DFT results

1. YAgSe₂ (No. 164): optB88-vdW calculated Eg^dir 1.615 eV
2. RbIn4I5, (100) film, about 11 Å thick ({310} on the underlying cubic axes): HSEsol calculated Eg^dir 2.409 eV
3. GaAl2N3 (I-4m2), (100) surface, 4.7 Å film: PBEsol calculated Eg^dir 1.697 eV [measured: GaAl2N3 (alloy, P63mc): band gap = 4.87 eV (film, optical transmittance and reflectance)]
4. WMo4Se10 (Cm), sheet, 1 layer: HSEsol calculated Eg^dir 1.922 eV, harmonic mean of the directional hole effective masses 0.501 m_e [measured: bulk Mo0.8W0.2Se2 (alloy, P63/mmc): smallest direct gap = 1.55 eV (single crystal, 300 K, A exciton transition energy, exciton binding not added, piezoreflectance)]
5. Na₂TiTeO₆ (112̄0) (No. 148), 10.8 Å thick film: HISS calculated Eg^dir 4.623 eV
6. RbAgC₂ (110) (No. 123), 12.6 Å thick film: r2SCAN calculated Eg^dir 2.800 eV
7. InGaSTe (No. 160), freestanding sheet, 2 monolayers: TM calculated Eg^dir 1.210 eV
8. BaAuBiSe3 (P21/m), (010) surface, 8.5 Å film: HSE06 (remark: doubtful: the cells may differ in a second way, such as a distortion that only some of them made, so their differences needn't come from the stated change) calculated Eg^dir 1.969 eV